First-principles data

Crystal, Space group, System, Functional, Remark, Result, measured
yttrium tantalate, I-4m2, -, PBEsol, doubtful, CBM effective mass 0.48 m_0, -
Janus SnSSe, P3m1, -, r2SCAN+D3(BJ), -, V/N 24.6 Å^3/atom, -
rhombohedral AlBiO3, -, -, MACE-MPA-0 (machine-learned potential), -, heat of formation -2.23 eV per atom, -
rock-salt CsBr, Fm-3m, -, r²SCAN, -, heat of formation -2.12 eV per atom, CsBr (Pm-3m): formation enthalpy = -405.8 kJ/mol (298 K)
MoWRu4Co2, P-6m2, 1 + 1 superlattice, MACE-MPA-0 (machine-learned potential), -, heat of formation 0.12 eV per atom, -
AsOsP, P21212, "m/n superlattice, m = 2, n = 2", PBEsol, -, mean bond length at the As site for 4-fold coordination 2.430 angstrom, -
Au6BrIP2Rb2, P3m1, "m/n superlattice, m = 2, n = 2", PBEsol, -, heat of formation -0.27 eV per atom, -
gallium telluride, -, "atomically thin sheet, bilayer, one layer rotated by 180°, Te at the hollow site", r²SCAN, -, CBM depth below vacuum 3.87 eV, -
Ag2CuAuPd2Sn2, Pm, 2 + 2 superlattice, PBEsol, -, heat of formation -0.21 eV per atom, -
Cd2S2SeTeZn2, P-421m, "m/n superlattice, m = 2, n = 2", PBEsol, -, heat of formation -0.56 eV per atom, -
vanadium disulfide, -, "atomically thin sheet, bilayer, parallel stacking, S over S", LDA, -, total magnetic moment per atom 0.00 μB per atom, -
NiAs-type chromium monotelluride, P63/mmc, -, PBEsol, -, V/N 20.9 Å^3/atom, volume = 21.31 Å³/atom (diffraction)
ClCsI2Sn, P4/mmm, -, WC, doubtful: the gap is so narrow that the bands may be inverted, CBM effective mass 0.06 m_0, -
GaRe3, I4/mmm, -, PET-OMat-S (machine-learned potential), -, V/N 14.9 Å^3/atom, -
MgSnO3, Cm, -, PBEsol, -, heat of formation -2.09 eV per atom, -
Ga2AlInAs2Sb2, Pm, 2 + 2 superlattice, PBE, doubtful: it includes the strain energy of another functional's geometry, heat of formation -0.23 eV per atom, -